formula  symmetry  system  functional  remark  formation energy from the elements [eV atom⁻¹]  observed
Ge2SbGaTeSe4  P3m1  -  MACE-MPA-0 (machine-learned potential)  doubtful: it includes the strain energy of another functional's geometry  -0.24  -
Al4AsGa4Sb7  R3m  -  PET-MAD-S 1.6 (machine-learned potential)  -  -0.27  -
SiTi  Cmmm  -  PBEsol  -  -0.61  SiTi (Pnma): formation enthalpy = -143 kJ/mol, or -0.741 eV/atom (mass spectrometry)
AlNi  R-3m  -  LDA  -  -0.45  AlNi (Pm-3m): formation enthalpy = -0.609 eV/atom (ordered)
BiO7SbY2  Imma  -  PBE  -  -2.39  -
SSe3SnZr  -  2D sheet  SevenNet-l3i5 (machine-learned potential)  -  -0.85  -
C2GaV  P3m1  -  SevenNet-l3i5 (machine-learned potential)  -  0.39  -
Sb2Te3  Pnma  sheet, 1 layer  PBE+D3(BJ)  -  0.05  -
ZrTiSi4  P2/c  -  r²SCAN  -  -0.49  -
rock-salt CGe  -  -  r²SCAN  -  1.24  -
HfSi8Ti2V  Cm  -  PET-MAD-S 1.6 (machine-learned potential)  -  -0.48  -
HfS2Se2Sn  -  2D sheet  SCAN  doubtful: it includes the strain energy of another functional's geometry  -0.94  -
ZnTiMoO6  Cm  -  LDA  -  -2.51  -
NiAgCu4  Cm  -  PBE  -  0.08  -
L12 AgAu3  -  -  PBEsol  -  -0.05  -
WTeCr2O12  P4  -  PBEsol  -  -1.46  -
WHfO4  Pmmm  -  SCAN  doubtful: it includes the strain energy of another functional's geometry  -2.75  -
MgNbO6Ta  P-421m  -  r²SCAN  -  -3.05  -
2H beta-GaSe  -  2D sheet, 1L  PBEsol+D3(BJ)  -  -0.43  -
AlLaO3  C2/m  -  PBEsol  -  -3.26  AlLaO3 (perovskite, R-3c): formation enthalpy = -1801.6 kJ/mol, or -3.7345 eV/atom (298 K)
arsenopyrite (AsFeS)  -  -  PET-OMat-S (machine-learned potential)  -  -0.45  -
matlockite ClFPb  -  -  PET-MAD-S 1.6 (machine-learned potential)  -  -2.06  formation enthalpy = -534.7 kJ/mol, or -1.847 eV/atom (298 K)
PtPdGe2  Pmn21  -  PET-OMat-S (machine-learned potential)  -  -0.47  -
Se2Si  I-42d  -  LDA  -  -0.39  Se2Si (Ibam): formation enthalpy = -180 kJ/mol, or -0.61 eV/atom (298 K, thermochemical tables)